Simulation summary

We ran DFT-PBEsol on wurtzite GaN and found that its θD^el is 618.6 K. Experimentally, GaN (P63mc) has a Debye temperature of 600 K (298 K).
We ran DFT-PBEsol on SrBaTi2O6 [P4/mmm] (on the lattice of SrBaHf2O6) (remark: doubtful) and found that its directionally averaged hole effective mass (harmonic mean) is 1.278 m0.
When rock-salt AgCl [Fm-3m] (+1% biaxial strain in the (001) plane) is calculated with DFT-PBE, the directionally averaged hole effective mass (harmonic mean) is 0.728 m0, the energy difference ΔE with respect to the unstrained lattice is 0.396 meV atom⁻¹ and the average in-plane stress (tensile positive) is 0.332 GPa.
When VPtSe2Te2 [P2/m] is calculated with PW91, the density of electronic states g(E) within roughly 0.2 eV on either side of the Fermi level is 0.580 states/eV per atom, the degree of spin polarisation around EF is 44.42 % and the largest local magnetic moment (spin contribution) is 1.463 μ_B.
We ran PET-OMat-S+D3(BJ) (machine-learned potential) on monoclinic In2Sb2S3Te3 [Cm, no. 8] and found that its minimum optical phonon frequency ω_min at the Γ point (imaginary modes negative) is 32.57 cm^-1.
We ran DFT-PBE on ilmenite NiTiO3 [R-3, no. 148] (+1.2% strain applied along the [1-100] axis) and found that its largest local magnetic moment (spin contribution) is 1.528 μ_B, its energy difference ΔE with respect to the unstrained lattice is 0.921 meV atom⁻¹ and its uniaxial stress (tension positive) is 2.556 GPa. When unstrained NiTiO3 (R-3) is measured, the ordered moment is 2.25 μB (powder, for Ni, neutron diffraction).
We ran RPBE on monoclinic Co3PtSi8 [C2/m, no. 12] (remark: doubtful: it includes the strain energy of another functional's geometry) and found that its formation energy is -0.35 eV atom⁻¹.
When PbHfO2S [P4/mmm] (at 12 GPa) is calculated with DFT (r2SCAN) (remark: doubtful), the directionally averaged hole effective mass (harmonic mean) is 0.188 m0.